First-principles data

With PBEsol, we obtain for the SnTiS$_4$(110) surface in Imma, No. 74 (7.5 Å film) an electron affinity of 5.5 eV.

With r2SCAN, we obtain for the Ni$_2$Pt$_2$MoTi(010) surface in Cm, No. 8 (6.8 Å film) (remark: doubtful: it includes the strain energy of another functional's geometry) a surface energy of 2.5 J/m2.

With PBEsol+D3, we obtain for Be2TeSe in P-4m2 (remark: doubtful: it includes the strain energy of another functional's geometry) an energy of mixing from BeTe and BeSe in the F-43m structure of 32.15 meV/atom.

With LDA, we obtain for the WTiC$_2$(11$\bar{2}$0) surface in R$\bar{3}$m, No. 166 (6.0 Å film) a surface energy of 3.6 J/m2.

With PBEsol, we obtain for L12 PdFe$_3$ a magnetic moment of 2.1 μB/atom.

With PBE+D3(BJ), we obtain for GaMgN in P4/nmm, No. 129 (remark: doubtful) a density of states within about 0.4 eV of the Fermi level of 0.104 states/eV per atom.

With PBE, we obtain for a (0001)-oriented surface of tistarite (Ti$_2$O$_3$) (9.3 Å film) a mean distance to the nearest neighbour of 1.947 Å, a distance between the film's outermost nuclei of 8.015 Å and a shortest distance between two atoms of 1.835 Å.

With HSE06@PBE, we obtain for argutite (GeO$_2$) a calculated band gap of 3.8 eV. When GeO2 (P42/mnm) is measured, the band gap is 4.68 eV (rutile, 10 K, optical absorption).

Calculations on HgCdSTe in Pmm2, No. 25 with PW91 yield a bulk modulus of 41 GPa.

Calculations on the point defect Va$_\text{Bi}$[0] in BiIn$_2$ in P6$_3$/mmc, No. 194 (36-atom cell) with LDA yield a density of states within about 0.4 eV of the Fermi level of 0.481 states/eV per atom.

With PBE0@PBE, we obtain for In$_2$Ba$_4$S$_5$Te$_2$ in P4/mbm, No. 127 a calculated band gap of 3.5 eV.

With HSE06@PBE, we obtain for a two-dimensional crystal of berndtite (SnS$_2$) in P$\bar{3}$m1, No. 164 (2 layers) an electron affinity of 5.0 eV. Measurements on SnS2 (P-3m1) find an electron affinity of 4.2 eV.